cubic TiW₃ (Fm-3m) was studied in DFT-r2SCAN, where its V/N equals 15.8 Å3/atom.
tetragonal Al₂PN (P-4m2) was studied in DFT-r2SCAN, where its V/N equals 14.8 Å3/atom.
Within DFT-HSE06, monoclinic BiScO₃ (Cc) (under biaxial strain of -3% in the (001) plane) is found to have a V/N of 13.2 Å3/atom. When unstrained BiScO3 (C2) is measured, the volume is 13.73 Å³/atom (diffraction).
Within DFT-PBEsol, orthorhombic ordered Al₀.₇₅Ga₀.₂₅As₀.₂₅Sb₀.₇₅ (Pmm2) is found to have a V/N of 27.4 Å3/atom.
Within DFT-HSE06, CaAuP (Amm2) is found to have a V/N of 21.1 Å3/atom. When CaAuP (P63/mmc) is measured, the volume is 20.47 Å³/atom (diffraction).
trigonal In₂Ca₂S₅ (P-3m1) (under biaxial strain of +0.8% in the (0001) plane) was studied in DFT (LDA), where its V/N equals 24.1 Å3/atom.
Within DFT-r2SCAN, cubic SrBa₂SO₆ (Fm-3m) (external pressure of 1.5 GPa) is found to have a V/N of 13.5 Å3/atom.
Within PET-MAD-S 1.6 (machine-learned potential), orthorhombic Al₆P₅As (C222) (+2.4% [010] uniaxial strain) is found to have a V/N of 21.1 Å3/atom.
monoclinic Sn₃Ca₂O₈ (C2/m) was studied in rigid-ion Morse (force field), where its V/N equals 13.9 Å3/atom.
monoclinic Zn₂CaSr₂P₄ (C2/m) was studied in DFT-PBEsol, where its V/N equals 21.2 Å3/atom.
Within DFT-r2SCAN, tetragonal Au₃YP (P4mm) is found to have a V/N of 19.6 Å3/atom.
Within DFT (LDA), ZnSiN2 (I-42d) is found to have a V/N of 9.9 Å3/atom.